First-principles data

## Au1 Cu1 O6 V2 (R3, #146)
r2SCAN+rVV10 results
remark: doubtful: it relaxed to a cell whose proportions differ from the given one's by over 8%
electron effective mass: 2.77 m_e

## Ca1 N4 Si2 Zn1 (I$\bar{4}$, #82)
DFT-PBEsol results
elastic constant C33: 150.5 GPa
elastic constant C44: 125.8 GPa
Poisson's ratio (Hill average): 0.300
longitudinal speed of sound in a polycrystal: 8.022 km/s
transverse speed of sound in a polycrystal: 4.284 km/s
elastic Debye temperature: 637.3 K

## MgLaCuGa2 (I-4m2)
DFT-r2SCAN results
resistivity times mean free path, ρλ (along c): 11.59 10⁻¹⁶ Ω m²

## SnSTe (I212121), -3% uniaxial strain along [100]
r2SCAN+D3(BJ)+SOC results
energy relative to the unstrained cell: 2.008 meV/atom
uniaxial stress, positive in tension: -0.637 GPa

## Fe5 Mn3 (R32, #155)
SevenNet-l3i5 (machine-learned potential) results
remark: doubtful: it relaxed to a cell whose proportions differ from the given one's by over 8%
shear modulus (Hill average): 79.58 GPa
Young's modulus (Hill average): 201.8 GPa
highest zone-centre vibration of the computed cell: 296.7 cm⁻¹
energy of mixing from Mn and Fe in the Pm-3n structure: 32.75 meV/atom
Poisson's ratio (Hill average): 0.268
longitudinal speed of sound in a polycrystal: 5.561 km/s

## Hf3 Pt1 Ru2 (P4/mmm, #123)
PBEsol+DMFT results
theoretical band gap: 0.00 eV

## Ag3AsO4 (P-43n), +2% biaxial strain in the (001) plane
DFT-PBEsol results
volume: 14.3 Å³/atom
experimental value: unstrained Ag3AsO4 (P-43n): volume = 14.31 Å³/atom (diffraction)

## S2 Te4 W3 (P1, #1)
DFT-HSE06 results
remark: doubtful: it includes the strain energy of another functional's geometry
formation energy: -0.36 eV/atom

## Cu4 Mg1 Sc1 (F$\bar{4}$3m, #216), -1% [111] uniaxial strain
SevenNet-l3i5 (machine-learned potential) results
remark: without LO-TO splitting
highest zone-center phonon: 308 cm-1

## C2 Sc3 Y1 (R$\bar{3}$m, #166)
SCAN results
density of states within about 0.4 eV of the Fermi level: 0.673 states/eV per atom

## RbKMgGeO4 (I-4)
BLYP results
remark: doubtful: it includes the strain energy of another functional's geometry
formation energy: -2.08 eV/atom

## SrPdH6 (R-3m)
DFT-PBEsol results
theoretical band gap: 1.56 eV

## Ge2 Ir1 (Pnnm, #58)
DFT-PBEsol results
volume: 16.9 Å³/atom

## Ti4Nb7Mo (I4/mmm)
SevenNet-l3i5 (machine-learned potential) results
bulk modulus: 149 GPa

## Fe3Ni3Ga2 (Fmmm)
DFT-r2SCAN results
magnetic moment: 1.20 μB/atom

## Al3 Ni1 Ru2 (P$\bar{3}$m1, #164), under 7.5 GPa pressure
DFT-HSE06 results
lowest optical phonon at the zone centre (negative if imaginary): 215.7 cm⁻¹

## In2Au4AsBi (I4/mmm)
DFT-PBEsol results
formation energy: -0.01 eV/atom

## Ti3Te4S2 (P1)
r2SCAN+D3(BJ) results
density of states within about 0.4 eV of the Fermi level: 0.559 states/eV per atom
shear modulus (Hill average): 16.48 GPa
Young's modulus (Hill average): 42.22 GPa
highest zone-centre vibration of the computed cell: 364.3 cm⁻¹
Poisson's ratio (Hill average): 0.281

## Cu1 Ge1 P1 Te1 (R3m, #160)
DFT-r2SCAN results
density: 5.295 g/cm³
mean distance to the nearest neighbour: 2.345 Å
lattice constant a: 4.013 Å
lattice constant c: 19.88 Å
mean distance from the Te site to its 4 nearest neighbours: 2.528 Å

## B1 Ga2 In1 Sb4 (Pm, #6)
DFT-r2SCAN results
volume: 27.5 Å³/atom

## Ir1 Mo3 (Pm$\bar{3}$n, #223), -2% [111] uniaxial strain
DFT-r2SCAN results
remark: without LO-TO splitting
highest zone-center phonon: 274 cm-1

## In1 Sc2 Te2 Y1 (P4mm, #99)
TM results
remark: doubtful: the cell and its end members may not have kept one structure
energy of mixing from YScTe and InScTe in the P4/nmm structure: 51.99 meV/atom

## ordered Na$_{0.8}$Li$_{0.2}$I (R$\bar{3}$m, #166)
MACE-MPA-0 (machine-learned potential) results
shear modulus (Hill average): 8.09 GPa
Young's modulus (Hill average): 20.70 GPa
elastic constant C11: 25.07 GPa
elastic constant C12: 11.06 GPa
elastic constant C13: 10.33 GPa
elastic constant C33: 27.31 GPa

## Rh2Ga2Ge (P-3m1)
r2SCAN+D3(BJ)-ATM results
density of states within about 0.2 eV of the Fermi level: 0.451 states/eV per atom